First-principles data

At the BEEF-vdW level, the Rh3Cu (11-20) surface (R-3m, No. 166) (5.3 Å thin film) shows a computed band gap of 0.00 eV.
According to r²SCAN, As replacing S (As(S)) (site 4 of 4) in AgS2 (Cc, No. 9) (1 of 24 replaced) has a lattice constant a of 6.338 Å, a lattice parameter b of 11.19 Å, a c-axis lattice parameter of 7.890 Å, an average nearest-neighbor distance at the doped site of 2.282 Å and a change in average atomic volume of 0.563 %.
At the PBEsol level, the La2Ni (110) surface (C2/m, No. 12) (14.0 Å thin film) (remark: doubtful: the cells may differ in a second way, such as a distortion that only some of them made, so their differences needn't come from the stated change) shows an avg. NN distance r_NN of 2.647 Å, a vertical distance between the film's topmost and bottommost nuclei of 12.57 Å and a shortest interatomic contact of 2.513 Å.
According to MACE-MPA-0 (machine-learned potential), Ba3HfZrO7 (Cmcm, No. 63) has a Voigt–Reuss–Hill shear modulus of 65.33 GPa, a Young's modulus E in the Hill approximation of 166.4 GPa, a Γ-point frequency of the computational cell's topmost phonon branch of 740.0 cm⁻¹, a Ba3Hf2O7–Ba3Zr2O7 mixing energy (I4/mmm endmembers as reference) of 0.318 meV per atom, a ν_H of 0.274 and a polycrystalline longitudinal sound velocity of 5.607 km s⁻¹.
According to LAK, Ti4BiN2S (P-6m2, No. 187) has a D(E) averaged from about 0.4 eV below to about 0.4 eV above E_F of 0.491 states/eV per atom.
According to HSE06, a neutral Pt-on-Se antisite (Pt(Se)) (site 3 of 4) in a sheet of Hf2PtSe4Te2 (supercell size: 27 atoms) has an E_vac − E_VBM of 5.21 eV.
At the SOGGA11 level, Br replacing S (Br(S)) (6-fold site) in Nb3S4 (P63/m, No. 176) (6.25% Br-doped) shows a D(E) averaged from about 0.4 eV below to about 0.4 eV above E_F of 0.417 states/eV per atom.
At the PBEsol level, P replacing Se (P(Se)) (site 2 of 4) in Cd3SSe2 (P3m1, No. 156) (8.33% P-doped) (remark: doubtful: the moment doesn't fit the electron count, so bands are partly filled on this k-mesh) shows a total spin magnetic moment of the cell of 0.552 μB and a largest atomic spin magnetic moment of 0.076 μB.
At the r²SCAN level, the Ag2Cu4Al (11-20) surface (R3m, No. 160) (5.5 Å thin film) (remark: doubtful) shows a D(E) averaged from about 0.2 eV below to about 0.2 eV above E_F of 0.367 states/eV per atom.
At the PBEsol+D3(BJ) level, a sheet of InGaS3 (Cmc21, No. 36) (layer count 2) (remark: doubtful) shows a hole conductivity effective mass (directional harmonic mean) of 1.589 mₑ.
At the r²SCAN level, Zr replacing La (Zr(La)) in LaRuAsO (P4/nmm, No. 129) (25% Zr-doped) shows a D(E) averaged from about 0.4 eV below to about 0.4 eV above E_F of 0.231 states/eV per atom.
According to r2SCAN+SOC, the Pb2SSe (101) surface (P4/nmm, No. 129) (12.3 Å thin film) (remark: doubtful: this method may have relaxed the cell to another structure than the given one) has a computed direct gap E_g,dir of 0.923 eV. Measurements on bulk PbS0.5Se0.5 (alloy, Fm-3m) find a band gap of 0.33 eV (300 K).
According to HSE06, the Sr2SbBr (11-20) surface (R-3m, No. 166) (4.7 Å thin film) has a computed band gap of 1.72 eV.
According to MACE-MPA-0 (machine-learned potential), the (100) surface of ferruccite (NaBF4) (Cmcm) (3.4 Å film) has a specific surface energy of 0.22 J m-2.
According to PBEsol, the Fr4OCl2 (100) surface (I4/mmm, No. 139) (8.7 Å thin film) has an E_vac − E_VBM of 1.98 eV.
According to optB88-vdW, Bi replacing Ti (Bi(Ti)) in Ag3TiF7 (R3m, No. 160) (1 of 4 replaced) (remark: doubtful: it includes the strain energy of another functional's geometry) has a ΔE_sub of 6.93 eV.